Simulation summary

Si$_{4}$Ge$_{3}$C (#215), -0.5% uniaxial strain parallel to [111] by PET-OMAD-S (machine-learned potential) → V/N 17.9 Å^3/atom
PbCaSn$_{2}$O$_{6}$ (#123) by SevenNet-0 (machine-learned potential) → bulk modulus B$_{0}$ 152 GPa
L12 Cu$_{3}$Ag (#221), +2% (001) biaxial strain by PET-OMat-S (machine-learned potential) → V/N 13.4 Å^3/atom
SiGe (Ama2), +3% shear strain between [001] and [010] by MACE-MPA-0 (machine-learned potential) (remark: without LO-TO splitting) → top zone-centre optical mode 400 1/cm [measured: Si0.5Ge0.5 (diamond-type random alloy, Fd-3m): highest zone-centre phonon 490 cm⁻¹ (film, 300 K, Raman scattering)]
B$_{3}$AlN$_{4}$ (#215) by LDA → calculated smallest valence-to-conduction band gap at the same k-point 3.519 eV
CoIr2 (P-3m1), +3% biaxial strain in the (0001) plane by PET-OMat-S (machine-learned potential) → strain energy E$_{s}$ 43.06 meV/atom, mean in-plane stress (negative in compression) 16.20 GPa
ordered Cd$_{0.6}$Hg$_{0.2}$Mg$_{0.1}$Zn$_{0.1}$Te (#6), -1% (001) biaxial strain by PBE → unit-cell edge length a 7.971 Å, cell length b 4.606 Å, c-axis length 19.27 Å, density 5.785 g/cm^3, mean nearest-neighbor separation 2.813 Å, minimum distance from Te to its nearest neighbors 2.691 Å
Sr2HfZrO6 (Amm2) by PBE → V/N 14.4 Å^3/atom
Ca$_{2}$AuAgSb$_{4}$ (#115) by r2SCAN → D(E) averaged from about 0.2 eV below to about 0.2 eV above E$_{F}$ 0.503 states/eV per atom
Ba2LaCu3O7 (Pmmm) by PBEsol → D(E) averaged from about 0.4 eV below to about 0.4 eV above E$_{F}$ 0.427 states/eV per atom
Fe$_{4}$Co$_{3}$Ni (#229) by PBE → unit-cell edge length a 5.687 Å, density 8.284 g/cm^3, mean nearest-neighbor separation 2.463 Å
Na$_{3}$Ag$_{2}$F$_{5}$ (#71), +2% uniaxial strain parallel to [001] by HSE06@PBE → calculated smallest valence-to-conduction band gap at the same k-point 3.361 eV
Cs$_{2}$Zn$_{3}$CrP$_{4}$ (#21) by PBE → V/N 24.5 Å^3/atom
Ba$_{2}$OBr$_{2}$ (#72) by r2SCAN → minimum optical phonon frequency ω$_{min}$ at the Γ point (imaginary modes negative) 57.45 1/cm
InGaAlP$_{3}$ (#156), +1.2% shear deformation between [1$\bar{1}$00] and [0001] by GW (G0W0@LDA) → calculated band-gap energy 1.62 eV
Y2MnSe4 (Fd-3m), on the lattice of Y2ZnSe4 by MACE-MPA-0 (machine-learned potential) (remark: without LO-TO splitting) → top zone-centre optical mode 235 1/cm
gamma-InSe (R3m) by optB86b-vdW → V/N 29.7 Å^3/atom
WPt$_{3}$ (#139), -0.75% (001) biaxial strain by EAM (force field) → strain energy E$_{s}$ 0.575 meV/atom, mean in-plane stress (negative in compression) -0.792 GPa
Cd3MnTe4 (Pmm2) by r2SCAN → V/N 34.3 Å^3/atom
NaBiS2 (I41/amd), +2% biaxial strain in the (001) plane, other dimensions held by PBEsol → mean nearest-neighbor separation 2.813 Å, minimum distance from Bi to its nearest neighbors 2.794 Å, d$_{max}$ from Bi to its first coordination shell 2.869 Å
rock-salt silver bromide, external pressure of 3 GPa by GW (G0W0@PBE) → calculated band-gap energy 1.78 eV [measured: AgBr (Fm-3m) at ambient pressure: band gap 2.5 eV (powder, UV-vis diffuse reflectance)]
Co$_{3}$NiSi$_{4}$ (#146), -3% uniaxial strain parallel to [1$\bar{1}$00] by PBE → V/N 10.8 Å^3/atom
ordered Mg$_{0.5}$Zn$_{0.5}$O (#156), external pressure of 7.5 GPa by PBE+D3 → V/N 11.6 Å^3/atom
Pb2SnTiO6 (I4/m) by r2SCAN0 → calculated band-gap energy 4.66 eV
SbSeS (#12), external pressure of 1.5 GPa by SevenNet-l3i5+D3(BJ) (machine-learned potential) → V/N 23.2 Å^3/atom
Ag$_{4}$PdNiSn$_{2}$ (#115), +1.5% shear deformation between [001] and [110] by PBE (remark: doubtful) → DOS at E$_{F}$ 0.451 states/eV per atom
Ba3Ti2SnO9 (Cmmm), -2% biaxial strain in the (001) plane by MACE-MPA-0 (machine-learned potential) → V/N 13.2 Å^3/atom
ordered NbAs$_{0.5}$P$_{0.5}$ (#44), +1.5% uniaxial deformation along [001], cell otherwise fixed by r2SCAN (remark: doubtful) → D(E) averaged from about 0.2 eV below to about 0.2 eV above E$_{F}$ 0.163 states/eV per atom
Pb$_{3}$CdSn$_{2}$Te$_{6}$ (#65) by MS2 (remark: doubtful) → D(E) averaged from about 0.4 eV below to about 0.4 eV above E$_{F}$ 0.097 states/eV per atom
In$_{2}$Ga$_{3}$As$_{3}$Bi$_{2}$ (#160) by PET-OMat-S (machine-learned potential) → V/N 29.6 Å^3/atom
white tin (tin), +3% (001) biaxial strain by GFN1-xTB (tight binding) → strain energy E$_{s}$ 30.67 meV/atom, mean in-plane stress (negative in compression) 6.729 GPa
silver chromium disulfide (AgCrS$_{2}$) (#160), (0001) plane strained biaxially by +2%, remaining dimensions unchanged by PBEsol → calculated band-gap energy 0.68 eV